Simulation summary

CaC2-type yttrium dicarbide, -1% [110] uniaxial strain
functional: r2SCAN
lowest q = 0 optical phonon frequency ν_opt (minus sign if imaginary): 322.9 cm^-1

TiTaGaC (P3̄m1, #164), biaxial ε∥ = -1.5%, (0001) plane
functional: r2SCAN
lattice constant a: 3.040 Å
c: 13.62 Å
D_calc: 9.467 g/cm^3
mean nearest-neighbor separation: 2.296 Å
shortest center-to-vertex distance in the Ta coordination polyhedron: 2.161 Å
distance from Ta to its farthest first-shell neighbor: 2.161 Å

titanium(IV) telluride (Fd3̄m, #227)
functional: PBEsol
lowest q = 0 optical phonon frequency ν_opt (minus sign if imaginary): 74.47 cm^-1

AgGaSSe (I2₁2₁2₁, #24), in the unit cell of AgInSSe
functional: evGW0@PBEsol
calculated smallest direct gap: 1.193 eV
experiment: AgGaSSe (alloy, I-42d): band gap 2.33 eV (nanostructure, UV-vis absorption edge extrapolation)

BaPtAl₂ (R3̄m, #166)
functional: HSE06
remark: doubtful: it includes the strain energy of another functional's geometry
enthalpy of formation: -0.81 eV atom⁻¹

SrNbP₂O₈ (C2/m, #12)
functional: TASK
density of states within about 0.4 eV of the Fermi energy: 0.282 states/eV per atom

Se₄O₉ (R3̄, #148), biaxial ε∥ = -3%, (0001) plane
functional: r²SCAN+D3(BJ)
calculated bandgap energy: 2.18 eV

SrRuTeO6 (P312)
functional: HSE06
lowest q = 0 optical phonon frequency ν_opt (minus sign if imaginary): 118.4 cm^-1

Sr₉P₅N (Cm, #8)
functional: BLYP
remark: doubtful: it includes the strain energy of another functional's geometry
enthalpy of formation: -1.19 eV atom⁻¹

Nb₅Mn (P4/mmm, #123)
functional: r²SCAN+rVV10
density of states within about 0.4 eV of the Fermi energy: 0.938 states/eV per atom

ScGaAl₂N₄ (P3m1, #156), under uniaxial strain of -1.5% in the [0001] direction, other dimensions fixed
functional: r2SCAN
calculated smallest direct gap: 3.568 eV

Ru₃CuSi₂ (P4/mmm, #123)
functional: PET-MAD-S 1.6 (machine-learned potential)
average volume per atom: 12.5 Å³/atom